Calculated properties

BiSbSeTe₂, sheet, -3% uniaxial strain along the shortest lattice vector | PBEsol | cell length a: 4.083 Å | lattice parameter b: 7.358 Å | mean nearest-neighbour distance: 2.966 Å | geometric thickness (center to center of the outermost atoms): 7.217 Å | distance from bismuth to the closest atom in its first coordination shell: 3.024 Å | maximum first-shell Bi–neighbour separation r_max: 3.059 Å
tetragonal Au₂VDy₂ (P4/mbm) | PBE | cell length a: 7.682 Å | c-axis lattice parameter: 3.906 Å
monoclinic Zn₂MgO₃ (Cm) | LDA | cell length a: 11.63 Å | lattice parameter b: 3.218 Å | c-axis lattice parameter: 7.555 Å | calculated density: 4.928 g/cc | mean nearest-neighbour distance: 1.944 Å | lattice angle β of the conventional cell: 104.4 degrees
ZnCdSn2O6 (R3), +3.6% uniaxial strain along [0001] | PBE | cell length a: 5.439 Å | c-axis lattice parameter: 15.21 Å | calculated density: 6.535 g/cc | mean nearest-neighbour distance: 2.080 Å | distance from zinc to the closest atom in its first coordination shell: 2.056 Å | maximum first-shell Zn–neighbour separation r_max: 2.056 Å
monoclinic WGePbO₆ (P2) | PBEsol | cell length a: 5.851 Å | lattice parameter b: 5.528 Å | c-axis lattice parameter: 5.946 Å | calculated density: 4.989 g/cc | mean nearest-neighbour distance: 1.796 Å | lattice angle β of the conventional cell: 104.4 degrees
hexagonal AgBaAs (P6₃/mmc) | PBEsol | cell length a: 4.571 Å | c-axis lattice parameter: 8.926 Å | calculated density: 6.582 g/cc | mean nearest-neighbour distance: 2.912 Å; vs lab value: a = 4.607, c = 8.915 Å (powder XRD)
hexagonal Al₃CoZr₅ (P6₃/mcm) | PBE | cell length a: 8.513 Å | c-axis lattice parameter: 5.617 Å
MgCd2O3 (P-3m1) | PBE | cell length a: 3.242 Å | c-axis lattice parameter: 8.112 Å | calculated density: 6.681 g/cc | mean nearest-neighbour distance: 2.276 Å | distance from cadmium to the closest atom in its first coordination shell: 2.360 Å | maximum first-shell Cd–neighbour separation r_max: 2.386 Å